| Compound | Symmetry | System | Theory | Volume [Å^3/atom] | experiment |
|---|---|---|---|---|---|
| alpha-GeTe | R3m | - | DFT (LDA) | 25.3 | GeTe (Fm-3m): volume = 26.81 Å³/atom (diffraction) |
| TaCoCuAl | P4mm | - | DFT-PBE | 13.5 | - |
| KLaCrO4 | I4mm | - | DFT-PBE | 13.3 | - |
| InC | Fm-3m | - | DFT-PBEsol | 13.5 | - |
| RuTa3O8 | #8 | at 6 GPa | DFT (LDA) | 12.2 | - |
| PtSeTe | #156 | - | PBE+D3(BJ) | 21.8 | - |
| WMo3N4 | #156 | P3m1 order with 12% unlike pairs | DFT-r2SCAN | 10.0 | - |
| ScIn2AlN4 | #69 | - | DFT-PBE | 11.6 | - |
| HfZr3O8 | #38 | +0.75% biaxial strain in the (001) plane | PET-OMAD-S+D3(BJ) (machine-learned potential) | 10.9 | - |
| BaLa2TiO6 | R32 | at 2 GPa | PET-MAD-S 1.6+D3(BJ) (machine-learned potential) | 17.1 | - |
| Pb6SnSe7 | #139 | +2% uniaxial strain along [001] | DFT-PBE | 30.2 | - |
| hexagonal close-packed titanium | - | - | DFT-r2SCAN | 17.3 | volume = 17.64 Å³/atom (diffraction) |
| Ga2SeS | #187 | P-6m2 order with 0% unlike pairs | PBE+D3(BJ) | 23.1 | - |
| Ga4SbAs3 | #215 | -3% uniaxial strain along [110] | PET-OMAD-S (machine-learned potential) | 23.7 | - |
| HgZnSSe | R3m | - | SevenNet-l3i5+D3(BJ) (machine-learned potential) | 24.1 | - |
| Zn3SSe2 | #71 | - | DFT-PBEsol | 17.5 | - |
| Hg2SSe | P3m1 | -2.4% biaxial strain in the (0001) plane | Stillinger-Weber (force field) | 25.9 | - |
| Ga3AlAs2Bi2 | #8 | - | DFT-PBE | 28.3 | - |
| Gd2TiN3 | #71 | -2% biaxial strain in the (100) plane | SevenNet-0 (machine-learned potential) | 13.0 | - |
| GaAlN2 | #156 | +3% uniaxial strain along [0001] | CHGNet 0.3.0 (machine-learned potential) | 11.3 | - |
| IrCo3 | #36 | - | DFT-PBE | 12.0 | - |
| PdPb2 | #140 | -0.5% biaxial strain in the (001) plane | optB86b-vdW | 23.3 | unstrained PdPb2 (I4/mcm): volume = 22.95 Å³/atom (diffraction) |
| Cu3In2AlO6 | #12 | +1% uniaxial strain along [100] | optB88-vdW | 13.0 | - |
| 2H delafossite copper indium oxide | - | - | DFT-PBEsol | 13.6 | CuInO2 (R-3m): volume = 13.60 Å³/atom (diffraction) |